Q: What does r2SCAN give for Pt2AuZn7 [P3m1, no. 156]?
A: The unit-cell edge length a is 4.288 Å and the cell length c is 10.20 Å.

Q: What does PBEsol give for Si replacing Ga (site 3 of 3) in ordered Ga0.75Al0.25P0.75As0.25 [Pmm2, no. 25] (1 in 12)?
A: The calculated largest spacing between adjacent energy levels near the Fermi level is 1.216 eV and the calculated gap between the highest occupied and lowest unoccupied levels is 0.000 eV.

Task: estimate the PET-MAD-S 1.6 (machine-learned potential) result for W replacing Nb in ordered NbGa1.5Al1.5 [P-4m2, no. 115] (1 in 8).
Answer: substitutional energy 1.3 eV

Q: What does rev-vdW-DF2 give for B1 lead sulfide?
A: The bulk modulus is 53 GPa.
When it is measured, the bulk modulus is 52.9 GPa.

Task: estimate the r2SCAN result for a (110)-oriented surface of CaY2Cu [P4/mmm, no. 123] (7.4 Å film).
Answer: γ_surf 0.8 J m-2

Task: estimate the HSE06 result for AgBSe2 [I-42d].
Answer: calculated E_gap 2.6 eV

Task: estimate the EAM (force field) result for a (100)-oriented surface of Pd4Au5 [I4/mmm, no. 139] (8.5 Å film).
Answer: γ_surf 1.4 J m-2

Task: estimate the MS2 result for a (010)-oriented surface of Ba2PdPH [P2_1/m, no. 11] (8.8 Å film) (remark: doubtful: it includes the strain energy of another functional's geometry).
Answer: γ_surf 0.5 J m-2

Task: estimate the HSE06 result for MgHfAs2 [R-3m, no. 166].
Answer: DOS within ~0.2 eV of E_F 0.116 states/eV per atom

Q: What does r2SCAN+D4 give for a (010)-oriented surface of ordered In0.8Al0.2As0.6Sb0.4 [Cm, no. 8] (8.7 Å film)?
A: The calculated E_gap is 1.3 eV.

Q: What does HSE06 give for a (110)-oriented surface of Ti2TaIr [P4/mmm, no. 123] (4.4 Å film)?
A: The workfunction is 4.4 eV.

Task: estimate the r2SCAN result for a (10-10)-oriented surface of Pt3GeBi5 [P31m, no. 157] (11.4 Å film).
Answer: average nearest-neighbor distance ⟨d_NN⟩ 2.613 Å, vertical distance between the film's topmost and bottommost nuclei 9.673 Å and min. internuclear distance 2.418 Å

Q: What does PBEsol give for the (100) surface of Co7Pt3 [C2/m] (12.8 Å film)?
A: The workfunction is 4.8 eV.

Task: estimate the LDA result for a neutral O-site vacancy (site 4 of 4) in CdZn6O7 [Imm2, no. 44] (28-atom cell, from the pure elements) (remark: doubtful: it includes the strain energy of another functional's geometry).
Answer: defect formation energy 3.4 eV

Q: What does r2SCAN give for a (0001)-oriented surface of Sr3IrN3 [P6_3/m, no. 176] (5.2 Å film)?
A: The workfunction is 2.7 eV.

Q: What does HSE06 give for a (100)-oriented surface of TaV5C4 [C2/m, no. 12] (12.3 Å film) (remark: doubtful: it includes the strain energy of another functional's geometry)?
A: The γ_surf is 2.6 J m-2.

Task: estimate the PBEsol+D3(BJ) result for an ultrathin sheet of CdSbO2F [P2_1/m, no. 11] (1 layer).
Answer: CBM depth below vacuum 3.8 eV

Task: estimate the r2SCAN+SOC result for Pd replacing Rh (site 2 of 4) in Ca3Rh8In [R3m, no. 160] (1 in 32) (remark: doubtful: it includes the strain energy of another functional's geometry).
Answer: substitutional energy -0.4 eV

Task: estimate the r2SCAN+D3(BJ) result for P substituting for Se (site 2 of 2) in TaW4S8Se2 [P1] (1 in 4) (remark: doubtful: the average over energy may be far from the value at the Fermi level itself, and can even change the other way).
Answer: DOS within ~0.4 eV of E_F 0.280 states/eV per atom

Q: What does r2SCAN give for neutral H at an interstitial site in SrZrCu10 [Pmmm, no. 47] (24-atom cell)?
A: The DOS within ~0.4 eV of E_F is 0.468 states/eV per atom.

Q: What does optB88-vdW give for a (100)-oriented surface of WRh2Co [Ama2, no. 40] (8.5 Å film)?
A: The magnetization M is 0.2 μ_B/atom.

Task: estimate the WC result for Gd2S3-type yttrium oxide.
Answer: calculated minimum direct band gap 2.695 eV
Experiment gives Y2O3 (Ia-3) a band gap of 5.6 eV (approximate).

Q: What does PBEsol give for a (010)-oriented surface of Sc2Ru3Al [Cmmm, no. 65] (6.6 Å film)?
A: The workfunction is 4.4 eV.

Task: estimate the BLYP result for a (010)-oriented surface of CaCuIn2 [Cmcm, no. 63] (16.0 Å film).
Answer: workfunction 2.7 eV

Task: estimate the HSE12s result for the (010) surface of Mg6S5Se [C2/m] (5.5 Å film).
Answer: ionization energy 5.2 eV

Q: What does r2SCAN+SOC give for Ta7PbW8 [C2/m, no. 12] (close pair) (remark: doubtful: it includes the strain energy of another functional's geometry)?
A: The E_int of the pair (< 0 for attraction) is -0.150 eV.

Q: What does vdW-DF-C09 give for a (311)-oriented surface of CaTl3 [Pm-3m, no. 221] (8.6 Å film) (remark: doubtful)?
A: The DOS within ~0.2 eV of E_F is 0.522 states/eV per atom.

Task: estimate the vdW-DF2 result for vanadium replacing Mo (next to 3 S and 3 Se) in WMo2S3Se3 [P3m1, no. 156] (1 in 8) (remark: doubtful: it includes the strain energy of another functional's geometry).
Answer: substitutional energy -0.2 eV

Task: estimate the LDA result for an ultrathin sheet of ordered Hf0.25Zr0.75S2 [R-3m, no. 166] (3 layers).
Answer: ionization energy 6.3 eV

Q: What does r2SCAN+rVV10 give for Ge substituting for Sb in Sn2Sb2Te5 [P-3m1] (1 in 8)?
A: The unit-cell edge length a is 4.330 Å, the cell length c is 17.66 Å, the ⟨d_NN⟩ (dopant site, 6-fold coordination) is 3.042 Å and the change in average atomic volume is -1.865 %.

Q: What does PET-OMAD-S (machine-learned potential) give for VMo3Ru12 [Imm2, no. 44]?
A: The G_H is 136.6 GPa, the VRH Young's modulus is 354.5 GPa, the frequency of the highest optical mode at Γ in the computed cell is 255.0 cm⁻¹, the mixing enthalpy with respect to P63/mmc VRu3 and P63/mmc MoRu3 is 1.671 meV per atom, the ν (Hill average) is 0.298 and the longitudinal wave speed c_L in a polycrystal is 6.335 km s⁻¹.

Q: What does r2SCAN give for LaNi9In2 [P4/mbm, no. 127]?
A: The magnetization M is 0.3 μ_B/atom.